DFT results

With optB88-vdW, we obtain for the zirconium chloride ZrCl₂ in Fmm2 a volume of 21.8 Å³ per atom. When ZrCl2 (R3m) is measured, the volume is 21.33 Å³/atom (diffraction).